DFT results

LiSbS (P4/nmm, #129) / r²SCAN+rVV10 / density ρ 3.93 g/cc / ΔE vs. competing phases 39 meV/atom / E$_{coh}$ per atom 3.32 eV per atom / DOS at E$_{F}$ 0.08 per eV per atom
NbBO4 (I41/amd) / DFT-r2SCAN / volume per atom 9 Å³/atom; vs measured: volume 8.81 Å³/atom (diffraction)
HfZrFe4 (F-43m) / r²SCAN, at 300 K with vibrations / phonon-corrected volume V at 300 K from the r2SCAN meta-GGA 14.82 Å³/atom
Hf5ZnSnSb2 (Cmcm) / DFT-r2SCAN / density ρ 11.99 g/cc / ΔE vs. competing phases -12 meV/atom / E$_{coh}$ per atom 5.17 eV per atom / DOS at E$_{F}$ 0.40 per eV per atom
rutile GeO$_{2}$ (P4$_{2}$/mnm, #136) / DFT-r2SCAN / mean sound velocity (Debye average) 5.33 km/s / fastest elastic wave speed in any crystal direction 9.71 km/s / speed of the slowest acoustic mode in its slowest direction 3.38 km/s / Z$_{ac}$ (polycrystalline) 52.9 MRayl / Cahill minimum thermal conductivity κ$_{min}$ at 300 K 1.61 W/mK
MgCu2SiTe4 (I-42m, no. 121) / r²SCAN with independent particles and HSE06's gap, where absorption reaches 1 per μm (remark: by direct transitions alone, 0.12 eV above the indirect gap) / photon energy at α = 1 × 10⁴ cm⁻¹ 1.68 eV
Sc3MgO (Pm-3m) / r²SCAN with the coupling to phonons / linear specific heat coefficient γ$_{el}$ (r2SCAN, incl. any SOC correction) 7.31 mJ/(mol K²)
Ag3Se4Cl (R3m) / r²SCAN, on the structure from HSEsol / ε$_{∞}$ (r2SCAN) 7.00
LiLa$_{2}$FeO$_{6}$ (R$\bar{3}$, #148) / DFT-r2SCAN / net magnetic moment μ 0.0 μB per atom
Sr$_{3}$Fe$_{3}$NbSi$_{2}$O$_{14}$ (P321, #150) / r²SCAN+U / bulk modulus 96 GPa
Sr3(BO3)P (P63/mmc), (11-20) surface / r²SCAN+rVV10 / surface energy per unit area 1.0 J/m²
chalcopyrite MgGeP$_{2}$ / HSEsol / net magnetic moment μ 0.0 μB per atom